## Nb2CoB2 (space group Immm)
r2SCAN results
bulk elastic modulus: 260 GPa

## BeSiAsP (space group Cc)
HSE06 results
theoretical minimum direct band gap: 1.71 eV

## Ba3Sb2O8 (space group R-3m)
the RPA on formation and cohesion (on r2SCAN's orbitals) results
formation energy from exact exchange plus RPA correlation (EXX+RPA): -2.37 eV atom⁻¹
E_coh (RPA): 4.72 eV atom⁻¹

## HoICl2 (space group C2/m)
HSE06 results
remark: 4f levels left out
theoretical electronic band gap: 4.46 eV

## ScS (space group P6_3/mmc)
r2SCAN results
theoretical electronic band gap: 0.00 eV
experiment: ScS (Fm-3m): band gap 0 eV (metallic, no gap)

## Ti3CuGa2 (space group Cmmm)
r2SCAN results
ρ: 6.31 g cm⁻³
energy above the lowest-energy combination of other phases: 23 meV/atom
cohesive energy of the solid: 4.34 eV atom⁻¹
DOS at the Fermi level: 0.44 per eV per atom

## Sr2MgTeO6(110) (space group C2/m)
r2SCAN results
E_surf: 1.36 J m-2

## TbPtGe2 (space group Immm)
r2SCAN results
ρ: 10.72 g cm⁻³
energy above the lowest-energy combination of other phases: -17 meV/atom
DOS at the Fermi level: 0.27 per eV per atom

## ZnSnF6 (space group Fm-3m)
r2SCAN results
net magnetization: 0.00 μB/atom

## Sr(OH)F (space group Pmn2_1)
diffusion Monte Carlo on cohesion (with LDA's fixed nodes) results
E_coh (DMC): 4.69 eV atom⁻¹

## Ba3LaH8 (space group Pm-3m)
PBE0 results
volume: 19.0 Å^3/atom

## HfAs2 (space group Pnma)
r2SCAN results
heat of formation: -0.85 eV atom⁻¹